First-principles data

RuNi6Al (P4/mmm)
functional: GGA-PBE
net magnetic moment: 0.46 μB per atom

cubic Li2Y (Fd-3m)
functional: MACE-MPA-0 (machine-learned potential)
bulk modulus: 15 GPa

rhombohedral ordered AlAs0.5Sb0.5 (R3m)
functional: optB88-vdW
hole mass (harmonic mean over directions): 0.192 m_e
shear modulus (Hill average): 34.71 GPa
Young's modulus (Hill average): 86.17 GPa
elastic constant C11: 106.6 GPa
elastic constant C12: 31.79 GPa

MgSnN2 (P3m1), +1.6% biaxial strain in the (11-20) plane
functional: GGA-PBE
volume: 14.8 Å³ per atom

Ge4SSe2Te (Cm)
functional: PBE+D2
mean electron effective mass: 0.23 electron masses

InTe2 (P-3m1), +2% biaxial strain in the (001) plane
functional: r²SCAN
density of states within about 0.2 eV of the Fermi level: 0.553 states/eV per atom

monoclinic ordered CdS0.5Se0.5 (Cm), Cm atomic arrangement with 50% mixed pairs
functional: GGA-PBE
formation energy: -0.62 eV per atom

orthorhombic TiMoS5 (Pmn21), at a pressure of 3 GPa
functional: GGA-PBEsol
volume: 20.0 Å³ per atom

monoclinic Bi5SbSe4Te5 (Cm), biaxial ε∥ = +2.4%, (001) plane
functional: HSE06@PBE
remark: doubtful: the gap is so narrow that the bands may be crossed or inverted
calculated smallest direct gap: 0.140 eV

tetragonal HfNbNi2 (P4/mmm)
functional: SevenNet-l3i5 (machine-learned potential)
bulk modulus: 172 GPa

orthorhombic AgCu5Sn2 (Pmm2)
functional: r²SCAN
remark: doubtful: the k-mesh, or the interpolation on it, may be too coarse
lattice constant b: 5.790 Å
lattice constant c: 4.760 Å
shortest distance from Cu to its first shell of neighbours: 2.606 Å
longest distance from Cu to its first shell of neighbours: 3.177 Å

trigonal Ge2InSbTe5 (P3m1)
functional: LDA
density of states within about 0.2 eV of the Fermi level: 0.342 states/eV per atom

Ti2Nb2Co5Ni (P4/mmm)
functional: r²SCAN
net magnetic moment: 0.55 μB per atom

trigonal ordered MoS1.5Te0.5 (P3m1)
functional: GGA-PBE
calculated smallest direct gap: 0.962 eV

Ge2Si (I-4m2), -2% biaxial strain in the (110) plane
functional: GGA-PBEsol
lowest optical phonon at the zone centre (negative if imaginary): 74.68 cm⁻¹

SnSi7 (Amm2), -2% biaxial strain in the (001) plane
functional: r²SCAN
remark: without LO-TO splitting
highest zone-center phonon frequency: 510 cm⁻¹

Mg2Mn3O5 (C2/m)
functional: PBE+U
net magnetic moment: 0.00 μB per atom

tetragonal TaSF2 (P4/mmm), biaxial ε∥ = +1%, (001) plane
functional: r²SCAN
density of states within about 0.2 eV of the Fermi level: 0.478 states/eV per atom
mean Fermi velocity: 4.927 10⁵ m/s

Hf2ZrRuN4 (Pmmm), +1.6% biaxial strain in the (001) plane
functional: revTPSS
density of states within about 0.2 eV of the Fermi level: 0.339 states/eV per atom

orthorhombic ordered Hf0.5Ti0.5C (Pmmn)
functional: SevenNet-l3i5 (machine-learned potential)
remark: without LO-TO splitting
highest zone-center phonon frequency: 678 cm⁻¹

HfTiO4 (P21), -1.5% biaxial strain in the (001) plane
functional: GGA-PBE
calculated smallest direct gap: 2.634 eV

TiSnS4, isolated sheet
functional: GGA-PBE
electron affinity: 6.33 eV

Ti2Ga2SnGe (P4mm), -2.4% biaxial strain in the (001) plane
functional: GGA-PBEsol
lattice constant a: 3.938 Å
lattice constant c: 6.564 Å
density: 6.959 g/cm³
mean distance to the nearest neighbour: 2.646 Å
shortest distance from Sn to its first shell of neighbours: 2.601 Å
longest distance from Sn to its first shell of neighbours: 2.872 Å

tetragonal EuZnBr4 (I41/a)
functional: PBE+U
lattice constant a: 6.929 Å
lattice constant c: 15.51 Å

germanium, at a pressure of 1.5 GPa
functional: GW (G0W0@PBE)
calculated smallest direct gap: 1.291 eV

trigonal ordered Si1.5Ge0.5C (P3m1), at a pressure of 4 GPa
functional: LDA
volume: 12.4 Å³ per atom

CaCdCl4, isolated sheet, in-plane uniaxial ε = -3%, ⊥ shortest lattice translation
functional: GGA-PBE
calculated smallest direct gap: 4.136 eV

cubic Ni2Zn3Si (Fd-3m)
functional: GGA-PBE
formation energy: -0.33 eV per atom

monoclinic TiMo3N4 (P2/m)
functional: MACE-MPA-0 (machine-learned potential)
lowest optical phonon at the zone centre (negative if imaginary): 50.94 cm⁻¹

hexagonal MoSn2 (P6222)
functional: MACE-MPA-0 (machine-learned potential)
elastic constant C44: 48.39 GPa
Poisson's ratio (Hill average): 0.277
longitudinal speed of sound in a polycrystal: 4.157 km/s
transverse speed of sound in a polycrystal: 2.310 km/s
elastic Debye temperature: 283.9 K

tetragonal strontium hafnium oxide (I4/mcm)
functional: HSE06@PBE
calculated smallest direct gap: 6.021 eV
experiment: SrHfO3 (Pnma): band gap 6.1 eV (film, spectroscopic ellipsometry)

rhombohedral zinc germanium dinitride (R3m)
functional: PBE+D3
shear modulus (Hill average): 72.62 GPa
Young's modulus (Hill average): 186.9 GPa
elastic constant C11: 257.5 GPa
elastic constant C12: 108.0 GPa
elastic constant C13: 71.48 GPa
elastic constant C33: 296.7 GPa